{"compound": "natrotantite (Na₂O₁₁Ta₄)", "method": "HSE06", "computed min. direct gap [eV]": 5.18, "computed band gap in the presence of spin-orbit coupling [eV]": 4.92, "lab value": "smallest direct gap = 4.5 eV (powder, UV-vis diffuse reflectance), band gap = 4.1 eV (powder, UV-vis diffuse reflectance)"}
{"compound": "LuHgIn2", "space_group": "P4/mmm", "method": "r2SCAN", "formation energy from the elements [eV/atom]": -0.40}
{"compound": "AlGeTe", "space_group": "R3̄m", "method": "r2SCAN", "electron density-of-states effective mass [m₀]": 0.12, "electron effective mass in the lightest direction [m₀]": 0.07, "electron effective mass in the heaviest direction [m₀]": 0.46, "energy separation to the next conduction band at the CBM [eV]": 1.24, "DOS effective mass md* for holes [m₀]": 0.47, "hole effective mass in the lightest direction [m₀]": 0.14}
{"compound": "Ag₄InPdZn₄", "space_group": "P4mm", "method": "r2SCAN", "energy relative to competing phases [meV atom⁻¹]": 49, "total density of states (TDOS) at EF [per eV per atom]": 0.24}
{"compound": "Ba2CaGa6", "space_group": "P6/mmm", "method": "r2SCAN", "D_calc [g cm⁻³]": 5.02, "energy relative to competing phases [meV atom⁻¹]": 16, "atomization energy per atom [eV/atom]": 3.15, "total density of states (TDOS) at EF [per eV per atom]": 0.35}
{"compound": "Li2SnTeO6", "space_group": "Pnn2", "method": "r2SCAN", "net magnetic moment μ [Bohr magnetons per atom]": 0.00}
{"compound": "Mo₃Si₃Ti₂", "space_group": "I4/m", "method": "r2SCAN+rVV10, from the Fermi surface", "direction-averaged plasma frequency [eV]": 2.57}
{"compound": "Na3TlF6", "space_group": "P21/c", "method": "r2SCAN", "D_calc [g cm⁻³]": 4.64, "energy relative to competing phases [meV atom⁻¹]": 7, "atomization energy per atom [eV/atom]": 3.67}
{"compound": "CsGaSe2", "space_group": "C2/c", "method": "r2SCAN", "average volume per atom [A^3/atom]": 35.0}
{"compound": "Sc₂Ge₂O₇ (scandium pyrogermanate)", "space_group": "I4̄2d", "method": "r2SCAN", "optical dielectric constant": 4.39, "wavenumber of the lowest optical phonon at the Γ point [cm⁻¹]": 18, "highest Γ-point phonon frequency including LO–TO splitting [cm⁻¹]": 841, "average frequency ω_avg of the polar lattice vibrations [cm⁻¹]": 89}
{"compound": "CaO₁₁Ta₄", "space_group": "P6₃22", "method": "r2SCAN", "net magnetic moment μ [Bohr magnetons per atom]": 0.00}
{"compound": "SrGeS2", "space_group": "P21/c", "method": "r2SCAN+rVV10", "pressure coefficient of the mean refractive index [10⁻³ per GPa]": 36.40, "largest stress-optical coefficient [per TPa]": 79.44, "highest AO figure of merit for longitudinal acoustic waves [10⁻¹⁵ s³/kg]": 82.4, "maximum Brillouin figure of merit n⁷p²/(ρv) [10⁻⁹ m² s/kg]": 2476}
{"compound": "Mg2Zr3S6", "space_group": "C2/m", "method": "r2SCAN", "average volume per atom [A^3/atom]": 19.2}
{"compound": "Al₂NO₃Sc", "space_group": "R3m", "method": "r2SCAN", "static εr": 13.7}
{"compound": "MgC₂O₄ (magnesium oxalate)", "space_group": "P2₁/c", "method": "HSE06", "remark": "without LO-TO splitting", "top zone-centre optical mode [cm⁻¹]": 1705}
{"compound": "Na2ZnP2O7", "space_group": "P42/mnm", "method": "r2SCAN", "D_calc [g cm⁻³]": 3.11, "atomization energy per atom [eV/atom]": 4.86}
{"compound": "Ba₃Li₄N₆Si₂", "space_group": "C2/m", "method": "r2SCAN", "electron density-of-states effective mass [m₀]": 2.09, "electron effective mass in the lightest direction [m₀]": 0.36, "electron effective mass in the heaviest direction [m₀]": 11.23, "energy separation to the next conduction band at the CBM [eV]": 1.33, "DOS effective mass md* for holes [m₀]": 2.73, "hole effective mass in the lightest direction [m₀]": 0.93}
{"compound": "InRbS₄Si", "space_group": "I222", "method": "r2SCAN+rVV10", "average volume per atom [A^3/atom]": 28.2}
{"compound": "Li2YS2", "space_group": "P63/mmc", "method": "r2SCAN+rVV10", "average volume per atom [A^3/atom]": 17.6}
{"compound": "Cl₆MgTi", "space_group": "R3̄", "method": "G₀W₀@r2SCAN", "computed target G0W0 bandgap for the scissors-shifted spectrum [eV]": 3.78, "computed G₀W₀ quasiparticle band gap [eV]": 3.78}
{"compound": "Bi₂KNa", "space_group": "P2₁/c", "method": "r2SCAN+rVV10", "average volume per atom [A^3/atom]": 36.0}
{"compound": "RaAcIrPt", "space_group": "P3m1", "method": "anisotropic Eliashberg theory in PBEsol", "superconducting critical temperature Tc (anisotropic Migdal–Eliashberg) [K]": 0.0}
{"compound": "InMgO₉P₃", "space_group": "P6̄c2", "method": "HSE06", "computed electronic band gap [eV]": 4.25}
{"compound": "In₂Na₄PbSn", "space_group": "Pmmm", "method": "r2SCAN+rVV10", "D_calc [g cm⁻³]": 5.20, "energy relative to competing phases [meV atom⁻¹]": 73, "atomization energy per atom [eV/atom]": 2.23, "total density of states (TDOS) at EF [per eV per atom]": 0.41}